Formula	Symmetry	System	Method	Remark	Result	experiment
NiSi2	Fm-3m	-	DFT (r2SCAN)	without LO-TO splitting	highest optical phonon frequency at Γ 333 1/cm	-
MoPb2	P6_422, no. 181	-1.5% strain applied along the [1-100] axis	DFT-PBE	-	V/N 22.4 A^3/atom	-
KCu2NbSe4	Ama2	-	PW91	doubtful	direction-averaged hole mass mh (harmonic mean) 0.938 m_0	-
SrPb3	Pm-3m	-	PBE+D3(BJ)	-	V/N 31.5 A^3/atom	SrPb3 (P4/mmm): volume = 30.84 Å³/atom (diffraction)
enargite-type Cu3PS4	-	-	DFT-PBEsol	doubtful	direction-averaged hole mass mh (harmonic mean) 0.677 m_0	-
SiVN2F2	Pm, no. 6	-	LDA+U	-	magnetic moment 0.17 μB per atom	-
HgZnTe2	P6_3mc, no. 186	-	DFT (r2SCAN)	-	c33 82.70 GPa; c44 15.84 GPa; Hill-averaged Poisson ratio 0.320; polycrystalline P-wave velocity 3.164 km s⁻¹; vt (polycrystal) 1.629 km s⁻¹; elastic-constant Debye temperature TD 171.2 K	-
SrHfO3	Imma, no. 74	-	AM05	-	average electron effective mass 0.56 m_0	-
L12 PdAu3	Pm-3m, no. 221	-	WC	-	mean density of states in a window of roughly ±0.2 eV centred on EF 0.350 states/eV per atom	-
NiAs-type NiTe	P63/mmc	-0.5% biaxial strain in the (0001) plane	DFT (LDA)	-	calculated E_gap 0.00 eV	-
Ba2LaNbO6	C2/m	-2% biaxial strain in the (100) plane	r2SCAN+rVV10	-	calculated E_gap 3.64 eV	-
Na2Pt	P6_3/mmc, no. 194	under biaxial strain of +1% in the (10-10) plane	MACE-MPA-0 (machine-learned potential)	-	V/N 21.7 A^3/atom	-
Sr3CuFe2O6	P4/mmm	-1.6% biaxial strain in the (001) plane	DFT-PBEsol	doubtful	strain energy per atom 5.870 meV atom⁻¹	-
anatase TiO2	I41/amd	+2% uniaxial strain along [110]	DFT-PBEsol	-	lowest zone-centre optic mode frequency (negative when imaginary) 124.0 1/cm	-
KFeF3	P4/mmm	+3% shear strain between [001] and [110]	PET-OMat-S (machine-learned potential)	-	strain energy per atom 0.940 meV atom⁻¹; σ_shear 0.677 GPa	-
PbSi4C5	I-4	-	GFN1-xTB (tight binding)	-	V/N 12.1 A^3/atom	-